Calculated properties

Calculations on MoWSSe$_{3}$ in P3m1, no. 156 (uniaxial [0001] strain of +3%, laterally clamped) with LDA (remark: doubtful) yield an average electron effective mass of 0.60 m_0. With rev-vdW-DF2, we obtain for SnWS$_{4}$ in P3m1, no. 156 a formation energy from the elements of -0.49 eV/atom. Calculations on BiSbS3 in R3m with LDA (remark: doubtful: it includes the strain energy of another functional's geometry) yield a formation energy from the elements of -0.45 eV/atom. Calculations on In$_{2}$AlGaSb$_{3}$As in Amm2, no. 38 with PET-OMat-S+D3(BJ) (machine-learned potential) yield a minimum optical phonon frequency ω$_{min}$ at the Γ point (imaginary modes negative) of 29.71 cm⁻¹. With PBE, we obtain for CaCu5-type YCu$_{5}$ a density of electronic states g(E) within roughly 0.2 eV on either side of the Fermi level of 0.569 states/eV per atom. With SevenNet-0 (machine-learned potential), we obtain for PbSnHfNbO$_{6}$ in F$\bar{4}$3m, no. 216 a cell volume per atom of 14.1 Å3/atom. Calculations on MoSnSe$_{4}$ in P$\bar{6}$m2, no. 187 (using the MoReSe$_{4}$ cell parameters) with optB88-vdW yield a density of electronic states g(E) within roughly 0.2 eV on either side of the Fermi level of 0.346 states/eV per atom. With MACE-MPA-0 (machine-learned potential), we obtain for In$_{3}$GaAl$_{2}$Sb$_{6}$ in P$\bar{4}$m2, no. 115 (biaxial ε$_{∥}$ = +2%, (001) plane) an E$_{strain}$ of 4.283 meV per atom and a mean in-plane stress (negative in compression) of 1.027 GPa. With PET-MAD-S 1.6 (machine-learned potential), we obtain for SiGe in R3m, no. 160 (biaxial ε$_{∥}$ = +0.8%, (0001) plane) an E$_{strain}$ of 1.488 meV per atom and a mean in-plane stress (negative in compression) of 1.378 GPa. Calculations on InGaPAs in P-4m2 (+1.5% biaxial strain in the (001) plane, other dimensions held) with PBEsol yield a computed band-gap energy of 0.21 eV. Calculations on W2S3Se in P-6m2 with optB88-vdW yield a computed band-gap energy of 0.45 eV. Calculations on Tl$_{2}$PbSnF$_{6}$ in P4/mmm, no. 123 with PBEsol yield a cell volume per atom of 20.6 Å3/atom. Calculations on spinel copper cobaltite with PBE yield a formation energy from the elements of -0.98 eV/atom. With r2SCAN+D3(BJ), we obtain for RbBSe$_{3}$ in P2$_{1}$/c, no. 14 a computed band-gap energy of 1.88 eV. With PBEsol, we obtain for Ge$_{3}$Si$_{5}$ in Amm2, no. 38 (biaxial ε$_{∥}$ = +1%, (100) plane) a cell length a of 3.885 angstrom, a length of lattice vector b of 7.875 angstrom, a c of 11.12 angstrom, a D$_{calc}$ of 3.496 g cm⁻³, an average nearest-neighbor distance ⟨d$_{NN}$⟩ of 2.383 angstrom and a minimum first-shell distance around Ge of 2.395 angstrom. Calculations on AuCu3-type YSn$_{3}$ in Pm$\bar{3}$m, no. 221 with PBE yield a D$_{calc}$ of 7.009 g cm⁻³, an average nearest-neighbor distance ⟨d$_{NN}$⟩ of 3.341 angstrom, a cell length a of 4.724 angstrom and an average of the 12 shortest interatomic distances from the Sn site of 3.341 angstrom. Measurements on it find a = 4.667 Å (experimental value quoted from Kawashima et al.). Calculations on WIr$_{3}$O$_{8}$ in R$\bar{3}$, no. 148 with PBE (remark: doubtful: it includes the strain energy of another functional's geometry) yield a formation energy from the elements of -1.01 eV/atom. Calculations on WRe$_{2}$SnTe$_{8}$ in Pm, no. 6 (under an applied pressure of 4 GPa) with rev-vdW-DF2 yield a density of electronic states g(E) within roughly 0.4 eV on either side of the Fermi level of 0.607 states/eV per atom. With optB88-vdW, we obtain for WMoTe$_{4}$ in P$\bar{6}$m2, no. 187 (biaxial ε$_{∥}$ = +2%, (0001) plane) a cell volume per atom of 27.7 Å3/atom. Calculations on TaW in Imma with PBE yield an isotropic aggregate V$_{S}$ of 2.251 km s⁻¹ and a θ$_{D}$^el of 292.0 K. Calculations on SnSiO$_{4}$ in P6$_{3}$, no. 173 with PBE+D3(BJ) yield a harmonic average of the effective mass of holes over crystal directions of 2.997 m_0. Calculations on a freestanding sheet of MoSeTe (+2.4% equibiaxial in-plane strain) with PBE+SOC yield a computed smallest direct gap of 1.063 eV. Calculations on Co$_{4}$HfZrSi$_{4}$ in C2/m, no. 12 ([100] axis strained uniaxially by -2%) with PBE yield a computed band-gap energy of 0.00 eV. With PBE, we obtain for InHgAsS$_{3}$ in Cc, no. 9 (biaxial ε$_{∥}$ = -0.75%, (001) plane) a cell length a of 7.003 angstrom, a length of lattice vector b of 11.64 angstrom, a c of 8.289 angstrom, a D$_{calc}$ of 5.091 g cm⁻³, an average nearest-neighbor distance ⟨d$_{NN}$⟩ of 2.427 angstrom and a minimum first-shell distance around As of 2.269 angstrom.